Within DFT (r2SCAN), cubic UPb3 (Pm-3m) is found to have a V/N of 28.7 Å^3/atom. As measured, UPb3 (Pm-3m) has a volume of 27.36 Å³/atom (diffraction).

Ti2Nb (Pmmn) was studied in DFT (r2SCAN), where its Vzz(Nb) equals -4.76 ×10²¹ V/m², its (Vxx − Vyy)/Vzz at the Nb site equals 0.54, its magnitude of the Nb quadrupole coupling constant equals 36.8 MHz and its highest Nb NQR frequency equals 5.99 MHz.

CsYP2O7 (P21/c) was studied in r2SCAN shifted to the HSE06 gap, where its refractive index n (λ → ∞) equals 1.58, its high-frequency dielectric constant equals 2.51, its real refractive index (589 nm) equals 1.60, its optical birefringence (λ → ∞) equals 0.017, its Δn at 589 nm equals 0.019 and its Abbe number Vd equals 70.

Within DFT (r2SCAN), TlV2O4(IO3)3 (Ima2) is found to have an I 5p orbital occupancy per atom of 2.2, an occupied I 5p band centre relative to the VBM of -5.18 eV, an O 2p orbital occupancy per atom of 4.8 and an occupied O 2p band centre relative to the VBM of -2.54 eV.